Calculations on WPt (Pmma) (-3% biaxial strain in the (100) plane) with r²SCAN yield a volume of 15 Å³ per atom.
Calculations on Cs2AuAlI6 (No. 123) with PET-OMAD-S (machine-learned potential) yield a volume of 37 Å³ per atom.
With GGA-PBEsol, we obtain for Ba4Se3O (No. 221) a shear modulus (Hill average) of 25.29 GPa, a Young's modulus (Hill average) of 63.49 GPa, an elastic constant C11 of 98.86 GPa, an elastic constant C12 of 15.36 GPa and an elastic constant C44 of 17.87 GPa.
Calculations on AlAg (Pm-3m) with EAM (force field) yield a volume of 18 Å³ per atom. Experimentally, AlAg (R-3m) has a volume of 17.18 Å³/atom (diffraction).
Calculations on MgS (P63mc) (+1.5% biaxial strain in the (0001) plane) with GGA-PBEsol yield a lattice constant a of 4.061 Å, a lattice constant c of 25.66 Å, a density of 2.043 g/cm³, a mean distance to the nearest neighbour of 2.452 Å, a shortest distance from Mg to its first shell of neighbours of 2.444 Å and a longest distance from Mg to its first shell of neighbours of 2.465 Å. When unstrained MgS (cubic, Fm-3m) is measured, the density is 2.68 g/cm³ (theoretical density).
Calculations on Ca3CdO4 (No. 65) (-1.5% axial strain along [100] at fixed cross-section) with GGA-PBEsol yield a calculated smallest direct gap of 2.882 eV.
Calculations on 2H-SiC (P63mc) (+1.5% biaxial strain in the (0001) plane) with rSCAN yield a volume of 11 Å³ per atom. In experiments on unstrained SiC (P63mc), the volume is 10.34 Å³/atom (diffraction).
Calculations on MnFeCo (P3m1) (+0.8% uniaxial strain along [11-20]) with vdW-DF-cx yield a net moment of 0.1 μB per atom.
With GGA-PBEsol, we obtain for CuPt-ordered GaP0.5As0.5 (No. 160) (+3% uniaxial deformation along [0001]) an energy relative to the unstrained cell of 8.363 meV/atom and a uniaxial stress, positive in tension of 4.097 GPa.
Calculations on AuCu3Sn4 (P2/m) with GGA-PBEsol yield a lattice constant a of 5.119 Å, a lattice constant b of 4.187 Å, a lattice constant c of 7.231 Å, a density of 9.240 g/cm³, a mean distance to the nearest neighbour of 2.612 Å and a β of the conventional cell of 90.34 °.
Calculations on Mg3FeF8 (No. 65) (+1.8% shear, axes [010] and [100]) with GGA-PBEsol yield a mean distance to the nearest neighbour of 1.993 Å, a shortest distance from F to its first shell of neighbours of 1.979 Å and a longest distance from F to its first shell of neighbours of 2.093 Å.
With GGA-PBEsol, we obtain for damiaoite (PtIn2) a bulk modulus of 110 GPa.
With GGA-PBE, we obtain for Mg3Cu2O5 (No. 139) a bulk modulus of 153 GPa.
With r²SCAN, we obtain for CaSn3Se2S2 (P4/mmm) (+2% biaxial strain in the (001) plane, other dimensions held) an energy relative to the unstrained cell of 8.958 meV/atom and a mean in-plane stress, positive in tension of 2.630 GPa.
With GGA-PBE, we obtain for In2V2O3S3 (No. 5) (spin-polarized, FM) a volume of 17 Å³ per atom.
With MACE-MPA-0 (machine-learned potential), we obtain for V2W2CN3 (Pmm2) (-1% biaxial strain in the (001) plane) a volume of 9 Å³ per atom.